Q: What does HISS give for cubic TaMo2 (Fd-3m)?
A: The volume is 16.7 Å³ per atom.

Experiment gives unstrained GeSe (Pnma) a volume of 22.57 Å³/atom (diffraction).
Task: estimate the LDA result for alpha-germanium selenide (-0.5% uniaxial strain along [010]).
Answer: volume 21.7 Å³ per atom

Q: What does r²SCAN give for cubic CoMo (Pm-3m) (remark: not the ground state)?
A: The volume is 13.5 Å³ per atom.

Task: estimate the r²SCAN0 result for BeMgGe2As4 (I-42m).
Answer: volume 21.7 Å³ per atom

Q: What does HSE06 give for tetragonal Ir4NiPd3Si4 (I-42m)?
A: The volume is 13.7 Å³ per atom.

Experiment gives unstrained NiSi2 (Fm-3m) a volume of 13.17 Å³/atom (diffraction).
Task: estimate the TPSS result for NiSi2 (Fm-3m) (+1.5% biaxial strain in the (110) plane).
Answer: volume 13.3 Å³ per atom

Task: estimate the PBEsol result for tetragonal InBSb2 (P-4m2).
Answer: volume 25.3 Å³ per atom

Task: estimate the rMS-RPBEl result for Rb2NaAgTiSe4 (C222) (at 2 GPa).
Answer: volume 30.7 Å³ per atom

Task: estimate the r²SCAN result for trigonal Ti2Ru (P-3m1).
Answer: volume 15.2 Å³ per atom

Q: What does HSE06 give for trigonal GeSi5C5Sn (P3m1)?
A: The volume is 12.5 Å³ per atom.

Task: estimate the MACE-MPA-0 (machine-learned potential) result for tetragonal AgCu2SbTe4 (I-42m) (-1.5% biaxial strain in the (110) plane).
Answer: volume 30.0 Å³ per atom

Q: What does PBEsol give for tetragonal TiRu2Pt2Al3 (P4mm)?
A: The volume is 14.0 Å³ per atom.